{"formula": "PbAg₃S₄", "sg": "I-42m, no. 121", "xc": "r2SCAN+rVV10", "crystal density [g/cm³]": 5.67, "energy relative to competing phases [meV/atom]": 150, "cohesive energy [eV atom⁻¹]": 3.21, "DOS(EF) [per eV per atom]": 0.54}
{"formula": "Ba₂NF", "sg": "R-3m, no. 166", "xc": "r2SCAN+rVV10", "crystal density [g/cm³]": 5.67, "energy relative to competing phases [meV/atom]": -12, "cohesive energy [eV atom⁻¹]": 4.54}
{"formula": "Cu2ZnSiSeS3", "sg": "Pc", "xc": "r²SCAN", "crystal density [g/cm³]": 4.40, "energy relative to competing phases [meV/atom]": 11, "cohesive energy [eV atom⁻¹]": 3.79}
{"formula": "zinc blende MgS", "xc": "r²SCAN", "crystal density [g/cm³]": 2.06, "energy relative to competing phases [meV/atom]": 31, "cohesive energy [eV atom⁻¹]": 3.98, "measured": "MgS (Fm-3m): cohesive energy = 4.04 eV per atom (with the zero-point energy taken out); MgS (cubic, Fm-3m): density = 2.68 g/cm³ (298 K)"}
{"formula": "Hf₆CN₅", "sg": "C2/m, no. 12", "xc": "r²SCAN", "crystal density [g/cm³]": 13.58, "energy relative to competing phases [meV/atom]": 11, "cohesive energy [eV atom⁻¹]": 7.60, "DOS(EF) [per eV per atom]": 0.25}
{"formula": "Sc₈As₃Se₅", "sg": "I4/mmm, no. 139", "xc": "r²SCAN", "crystal density [g/cm³]": 4.98, "energy relative to competing phases [meV/atom]": 12, "cohesive energy [eV atom⁻¹]": 5.11, "DOS(EF) [per eV per atom]": 0.47}
{"formula": "InZr₃N", "sg": "Pm-3m, no. 221", "xc": "r2SCAN+rVV10", "crystal density [g/cm³]": 7.35, "energy relative to competing phases [meV/atom]": 98, "cohesive energy [eV atom⁻¹]": 6.08, "DOS(EF) [per eV per atom]": 0.80}
{"formula": "SnGe₄O₉", "sg": "C2, no. 5", "xc": "r2SCAN+rVV10", "crystal density [g/cm³]": 5.19, "energy relative to competing phases [meV/atom]": 98, "cohesive energy [eV atom⁻¹]": 4.99}
{"formula": "Rh₂KB₂", "sg": "I4/mmm, no. 139", "xc": "r²SCAN", "crystal density [g/cm³]": 4.94, "energy relative to competing phases [meV/atom]": 27, "cohesive energy [eV atom⁻¹]": 5.12, "DOS(EF) [per eV per atom]": 0.23}
{"formula": "Cu₆La", "sg": "P2₁/c, no. 14", "xc": "r²SCAN", "crystal density [g/cm³]": 8.29, "energy relative to competing phases [meV/atom]": 9, "cohesive energy [eV atom⁻¹]": 4.01, "DOS(EF) [per eV per atom]": 0.42}
{"formula": "W₁₇Zn₁₈AgN₃₆", "sg": "P-6m2, no. 187", "xc": "r²SCAN", "crystal density [g/cm³]": 11.41, "energy relative to competing phases [meV/atom]": 129, "cohesive energy [eV atom⁻¹]": 5.00}
{"formula": "ZrPbO₄", "sg": "Cmmm, no. 65", "xc": "r2SCAN+rVV10", "crystal density [g/cm³]": 7.51, "energy relative to competing phases [meV/atom]": 46, "cohesive energy [eV atom⁻¹]": 5.78}
{"formula": "AgBa₂Te₄", "sg": "P-4m2, no. 115", "xc": "r²SCAN", "crystal density [g/cm³]": 6.08, "energy relative to competing phases [meV/atom]": 33, "cohesive energy [eV atom⁻¹]": 3.52, "DOS(EF) [per eV per atom]": 0.39}
{"formula": "Ge₁₅TcTe₈Se₈", "sg": "P1, no. 1", "xc": "r²SCAN", "crystal density [g/cm³]": 5.75, "energy relative to competing phases [meV/atom]": 137, "cohesive energy [eV atom⁻¹]": 3.25}
{"formula": "PdK₂Br₄", "sg": "P4/mmm, no. 123", "xc": "r2SCAN+rVV10", "crystal density [g/cm³]": 3.67, "energy relative to competing phases [meV/atom]": -17, "cohesive energy [eV atom⁻¹]": 3.07, "measured": "density = 3.559 g/cm³"}
{"formula": "Ga₂ZnLi₆", "sg": "Cmcm, no. 63", "xc": "r²SCAN", "crystal density [g/cm³]": 2.97, "energy relative to competing phases [meV/atom]": 5, "cohesive energy [eV atom⁻¹]": 2.10, "DOS(EF) [per eV per atom]": 0.30}
{"formula": "ThCaSb₂", "sg": "R-3m, no. 166", "xc": "r2SCAN+rVV10", "crystal density [g/cm³]": 6.56, "energy relative to competing phases [meV/atom]": -32, "cohesive energy [eV atom⁻¹]": 4.74}
{"formula": "BiIn2Te3", "sg": "Immm", "xc": "r²SCAN", "crystal density [g/cm³]": 7.08, "energy relative to competing phases [meV/atom]": 88, "cohesive energy [eV atom⁻¹]": 2.62, "DOS(EF) [per eV per atom]": 0.45}
{"formula": "Zn5Te4S", "sg": "Imm2", "xc": "r2SCAN+rVV10", "crystal density [g/cm³]": 5.52, "energy relative to competing phases [meV/atom]": 30, "cohesive energy [eV atom⁻¹]": 2.74}
{"formula": "Na₃AsS₃", "sg": "P2₁3, no. 198", "xc": "r²SCAN", "crystal density [g/cm³]": 2.58, "energy relative to competing phases [meV/atom]": -57, "cohesive energy [eV atom⁻¹]": 3.15, "measured": "density = 2.47 g/cm³"}
{"formula": "Ga₂Co₁₅Sm₂", "sg": "R-3m, no. 166", "xc": "r²SCAN", "crystal density [g/cm³]": 8.87, "energy relative to competing phases [meV/atom]": 83, "DOS(EF) [per eV per atom]": 0.65}
{"formula": "SrPd2Ga3", "sg": "Cmcm", "xc": "r²SCAN", "crystal density [g/cm³]": 7.35, "energy relative to competing phases [meV/atom]": 28, "cohesive energy [eV atom⁻¹]": 3.77, "DOS(EF) [per eV per atom]": 0.43}
{"formula": "ZrZn3", "sg": "P63/mmc", "xc": "r²SCAN", "crystal density [g/cm³]": 7.45, "energy relative to competing phases [meV/atom]": -4, "cohesive energy [eV atom⁻¹]": 2.85, "DOS(EF) [per eV per atom]": 0.42}
{"formula": "ZrSrP₂", "sg": "R-3m, no. 166", "xc": "r2SCAN+rVV10", "crystal density [g/cm³]": 4.37, "energy relative to competing phases [meV/atom]": -27, "cohesive energy [eV atom⁻¹]": 5.20, "DOS(EF) [per eV per atom]": 0.10}
{"formula": "Cd3ZnTe4", "sg": "R3m", "xc": "r2SCAN+rVV10", "crystal density [g/cm³]": 5.71, "energy relative to competing phases [meV/atom]": 16, "cohesive energy [eV atom⁻¹]": 2.45}
{"formula": "Ag₃Mg₉Sr", "sg": "C2/m, no. 12", "xc": "r²SCAN", "crystal density [g/cm³]": 3.61, "energy relative to competing phases [meV/atom]": 19, "cohesive energy [eV atom⁻¹]": 2.12, "DOS(EF) [per eV per atom]": 0.46}
{"formula": "LiLaC₂N₄", "sg": "P2₁/m, no. 11", "xc": "r²SCAN", "crystal density [g/cm³]": 3.67, "energy relative to competing phases [meV/atom]": -4, "cohesive energy [eV atom⁻¹]": 5.86}
{"formula": "AlZnLa", "sg": "C2/m, no. 12", "xc": "r²SCAN", "crystal density [g/cm³]": 5.55, "energy relative to competing phases [meV/atom]": 2, "cohesive energy [eV atom⁻¹]": 3.48, "DOS(EF) [per eV per atom]": 0.36}
{"formula": "α-Bi₂Se₃", "xc": "r2SCAN+rVV10", "crystal density [g/cm³]": 7.48, "energy relative to competing phases [meV/atom]": -72, "cohesive energy [eV atom⁻¹]": 3.08, "measured": "density = 7.51 g/cm³ (tetradymite), cohesive energy = 2.62 eV per atom (heats of formation)"}
{"formula": "TaZrN₂", "sg": "P4/mmm, no. 123", "xc": "r2SCAN+rVV10", "crystal density [g/cm³]": 11.12, "energy relative to competing phases [meV/atom]": 214, "cohesive energy [eV atom⁻¹]": 7.50, "DOS(EF) [per eV per atom]": 0.39}
{"formula": "TiAl₂Ca₃Si₃O₁₃F₂", "sg": "P-1, no. 2", "xc": "r²SCAN", "crystal density [g/cm³]": 3.47, "energy relative to competing phases [meV/atom]": 4, "cohesive energy [eV atom⁻¹]": 6.35}
{"formula": "AuRhTa₆", "sg": "Pm-3, no. 200", "xc": "r²SCAN", "crystal density [g/cm³]": 16.62, "energy relative to competing phases [meV/atom]": 27, "cohesive energy [eV atom⁻¹]": 7.29, "DOS(EF) [per eV per atom]": 0.79}